[r2SCAN+rVV10] Cs3NaPb8O18 in R-3m: theoretical energy gap = 1.63 eV
[GW (G0W0 from r2SCAN)] KGe2N3 in Cmc21, start: r²SCAN: theoretical energy gap = 3.57 eV
[HSEsol] Cd₄GeSe₆ in Cc, #9: theoretical energy gap = 1.58 eV [lab value: band gap = 1.77 eV (single crystal, direct, photocurrent quantum yield spectra)]
[GW (G0W0 from r2SCAN)] Sc2TiO2S2 in P63/mmc: theoretical energy gap = 0.83 eV
[r2SCAN+rVV10] AlNaS₂ in Pna2₁, #33: theoretical energy gap = 4.36 eV
[r2SCANh] lead zinc tungstate in Imm2, #44: theoretical energy gap = 3.78 eV
[GW (G0W0 from HSE06)] wurtzite magnesium telluride: theoretical energy gap = 4.21 eV [lab value: band gap = 3.49 eV (β, wurtzite, direct)]
[r2SCANh] rutile SnO2 in P42/mnm: theoretical energy gap = 2.79 eV [lab value: band gap = 3.7 eV (rutile)]
[TASK] lithium borofluoride in I-4, #82: theoretical energy gap = 12.53 eV
[HSE] BaB₂S₄ in Cc, #9: theoretical energy gap = 3.68 eV
[HSE] rubidium cadmium trichloride in Pnma, #62: theoretical energy gap = 5.12 eV
[DD-r2SCANH with spin-orbit coupling] strontium tetraborate in Pmn2₁, #31: theoretical energy gap = 11.24 eV [lab value: optical gap = 10.33 eV (orthorhombic Pmn21, optical absorption edge)]